{"formula": "NbTaC", "sg": "P3m1", "xc": "DFT (PBE)", "average DOS within approximately ±0.2 eV of the Fermi level [states/eV per atom]": 0.295}
{"formula": "AlIn₂N₃", "sg": "Imm2", "xc": "DFT (PBEsol)", "length of lattice vector a [Å]": 3.359, "cell length b [Å]": 10.16, "unit-cell edge length c [Å]": 4.787, "crystallographic density Dx [g/cm3]": 6.072, "⟨dNN⟩ [Å]": 1.981, "minimum distance between any two atoms [Å]": 1.886}
{"formula": "CuNi(112̄0) slab", "sg": "P6̄m2", "case": "8.6 Å thick layer", "xc": "DFT (PBEsol)", "vacuum work function [eV]": 4.67}
{"formula": "ordered NiGe₀.₅Si₀.₅(110) slab", "sg": "Pmm2", "case": "9.1 Å thick layer", "xc": "RPBE", "theoretical bandgap energy [eV]": 0.00}
{"formula": "K₂PO₃F (potassium monofluorophosphate)", "sg": "Pnma", "case": "neutral K vacancy (VK) (8-fold site), 28-atom supercell, referenced to the pure elements", "xc": "r2SCAN+D3(BJ)", "remark": "doubtful: it includes the strain energy of another functional's geometry", "E_f [eV]": 5.37}
{"formula": "SnGeSi₂O₈", "sg": "P1̄", "xc": "MACE-MPA-0 (machine-learned potential)", "volume per atom [Å³/atom]": 9.5}
{"formula": "Bi2Pd", "sg": "I4/mmm", "xc": "DFT (PBE)", "enthalpy of formation [eV atom⁻¹]": -0.21}
{"formula": "ordered Hf₀.₅Zr₀.₅O₂(010) slab", "sg": "Pc", "case": "15.1 Å thick layer", "xc": "DFT (PBEsol)", "E_vac − E_VBM [eV]": 7.10}
{"formula": "CrI₂ (chromium(II) iodide)", "sg": "Cmc2₁", "measured": "ordered moment = 2.95 μB (for Cr, 8 K, time-of-flight neutron powder diffraction)", "xc": "DFT-LDA", "remark": "doubtful", "largest local magnetic moment (spin contribution) [Bohr magnetons]": 4.085}
{"formula": "PdPTe(010) slab", "sg": "Cm", "case": "7.3 Å thick layer", "xc": "MACE-MPA-0 (machine-learned potential)", "remark": "doubtful", "surface energy [J/m^2]": 0.35}
{"formula": "β-quartz beryllium fluoride", "case": "substitutional Au impurity at the Be site (AuBe), site fraction 1/9", "xc": "r2SCAN meta-GGA", "total spin moment per cell [Bohr magnetons]": 1, "largest local magnetic moment (spin contribution) [Bohr magnetons]": 0.624}
{"formula": "Ag2HgSiTe4", "sg": "I-42m", "xc": "DFT-LDA", "bulk modulus [GPa]": 55}